Benchmark for LaGa2 (P6/mmm)

### Volume
| source | value | notes |
|---|---|---|
| LDA | 22.56 Å³/atom | calculated |
| OFR2 | 23.2 Å³/atom | calculated |
| PW91 | 24.25 Å³/atom | calculated |
| rev-vdW-DF2 | 23.89 Å³/atom | calculated |
| r2SCAN | 23.92 Å³/atom | calculated |
| SevenNet-0 (machine-learned potential) | 24.09 Å³/atom | calculated |
| HSE06 | 23.98 Å³/atom | calculated |
| PBEsol | 23.08 Å³/atom | calculated |
| AM05 | 23.08 Å³/atom | calculated |
| MS2 | 23.43 Å³/atom | calculated |
| PBE+rVV10L | 23.79 Å³/atom | calculated |
| PET-OMat-S (machine-learned potential) | 24.15 Å³/atom | calculated |
| MACE-MPA-0 (machine-learned potential) | 24.18 Å³/atom | calculated |
| revPBE | 24.91 Å³/atom | calculated |
| lab | 23.79 Å³/atom | diffraction |
| lab | 23.71 Å³/atom | diffraction |
| lab | 23.72 Å³/atom | 293 K, diffraction |

### Lattice constant a
| source | value | notes |
|---|---|---|
| r2SCAN | 4.294 Å | calculated |
| PBEsol | 4.274 Å | calculated |
| PBE | 4.332 Å | calculated |
| lab | 4.32 Å | C32 |
| lab | 4.309 Å | 293 K, diffraction |
| lab | 4.33 Å | C32 |
| lab | 4.313 Å | diffraction |

### Melting point
| source | value | notes |
|---|---|---|
| PBEsol | 1620 K | calculated |
| lab | 1450 °C, or 1723 K | congruent |